Simulation summary

Within hybrid DFT (HSE06), HgLiPtV (F-43m, #216) (fixed LiVPtZn cell) is found to have an isotropic Poisson ratio (VRH) of 0.409.
F6MnTi (Fm-3m, #225) was studied in SOGGA, where its isotropic Poisson ratio (VRH) equals 0.337, its longitudinal wave velocity of the polycrystalline aggregate equals 6.472 km/s, its polycrystalline transverse sound velocity equals 3.212 km/s and its Debye temperature Θ_D from the average sound velocity equals 431.3 K.
BiBr6Cs2Na (Fm-3m, #225) was studied in DFT (r2SCAN), where its isotropic Poisson ratio (VRH) equals 0.272, its longitudinal wave velocity of the polycrystalline aggregate equals 2.643 km/s, its polycrystalline transverse sound velocity equals 1.479 km/s and its Debye temperature Θ_D from the average sound velocity equals 146.2 K.
Within DFT-PBEsol, rock-salt LaS (Fm-3m) is found to have an isotropic Poisson ratio (VRH) of 0.292, a longitudinal wave velocity of the polycrystalline aggregate of 5.050 km/s, a polycrystalline transverse sound velocity of 2.736 km/s and a Debye temperature Θ_D from the average sound velocity of 313.1 K. Experimentally, it has a Debye temperature of 276 K (calorimetric, low-temperature specific heat).
NNiV3 (Pm-3m, #221) was studied in BEEF-vdW, where its isotropic Poisson ratio (VRH) equals 0.319, its longitudinal wave velocity of the polycrystalline aggregate equals 7.359 km/s, its polycrystalline transverse sound velocity equals 3.791 km/s and its Debye temperature Θ_D from the average sound velocity equals 556.6 K.
Within SevenNet-l3i5 (machine-learned potential), Al3MnSr (Pm-3m, #221) is found to have an isotropic Poisson ratio (VRH) of 0.361, a longitudinal wave velocity of the polycrystalline aggregate of 5.471 km/s, a polycrystalline transverse sound velocity of 2.553 km/s and a Debye temperature Θ_D from the average sound velocity of 310.5 K.
Within DFT (r2SCAN), BiLiMgPt (F-43m, #216) (fixed LiMgPtSb cell) is found to have an isotropic Poisson ratio (VRH) of 0.389, a longitudinal wave velocity of the polycrystalline aggregate of 3.801 km/s, a polycrystalline transverse sound velocity of 1.621 km/s and a Debye temperature Θ_D from the average sound velocity of 212.1 K.
CuNi (Pmma) (on the lattice of CuPt) was studied in DFT (r2SCAN), where its isotropic Poisson ratio (VRH) equals 0.240, its longitudinal wave velocity of the polycrystalline aggregate equals 3.521 km/s, its polycrystalline transverse sound velocity equals 2.060 km/s and its Debye temperature Θ_D from the average sound velocity equals 285.9 K.
NbSb (P2_13, #198) was studied in DFT-PBEsol, where its isotropic Poisson ratio (VRH) equals 0.271, its longitudinal wave velocity of the polycrystalline aggregate equals 5.324 km/s, its polycrystalline transverse sound velocity equals 2.985 km/s and its Debye temperature Θ_D from the average sound velocity equals 366.9 K.
LiVPtZn (F-43m) was studied in hybrid DFT (HSE06), where its isotropic Poisson ratio (VRH) equals 0.300, its longitudinal wave velocity of the polycrystalline aggregate equals 5.025 km/s, its polycrystalline transverse sound velocity equals 2.687 km/s and its Debye temperature Θ_D from the average sound velocity equals 377.4 K.
HfOTi3 (Pm-3m, #221) was studied in hybrid DFT (HSE06), where its isotropic Poisson ratio (VRH) equals 0.260, its longitudinal wave velocity of the polycrystalline aggregate equals 6.017 km/s, its polycrystalline transverse sound velocity equals 3.426 km/s and its Debye temperature Θ_D from the average sound velocity equals 459.5 K.
Within CAM-B3LYP, BaKP (F-43m, #216) is found to have an isotropic Poisson ratio (VRH) of 0.279, a longitudinal wave velocity of the polycrystalline aggregate of 3.848 km/s, a polycrystalline transverse sound velocity of 2.131 km/s and a Debye temperature Θ_D from the average sound velocity of 211.0 K.
Br3Cd3Sb (Pm-3m, #221) was studied in optB88-vdW, where its isotropic Poisson ratio (VRH) equals 0.317, its longitudinal wave velocity of the polycrystalline aggregate equals 3.402 km/s, its polycrystalline transverse sound velocity equals 1.761 km/s and its Debye temperature Θ_D from the average sound velocity equals 190.3 K.
Within DFT (r2SCAN), BaHfO6ScSr (F-43m, #216) is found to have an isotropic Poisson ratio (VRH) of 0.263, a longitudinal wave velocity of the polycrystalline aggregate of 6.364 km/s, a polycrystalline transverse sound velocity of 3.611 km/s and a Debye temperature Θ_D from the average sound velocity of 492.7 K.
MgS4Sn3 (Pm-3m, #221) was studied in DFT (r2SCAN), where its isotropic Poisson ratio (VRH) equals 0.262, its longitudinal wave velocity of the polycrystalline aggregate equals 4.864 km/s, its polycrystalline transverse sound velocity equals 2.761 km/s and its Debye temperature Θ_D from the average sound velocity equals 321.6 K.
AlPdTcTi (F-43m, #216) was studied in DFT-PBEsol, where its isotropic Poisson ratio (VRH) equals 0.284, its longitudinal wave velocity of the polycrystalline aggregate equals 6.426 km/s, its polycrystalline transverse sound velocity equals 3.530 km/s and its Debye temperature Θ_D from the average sound velocity equals 484.0 K.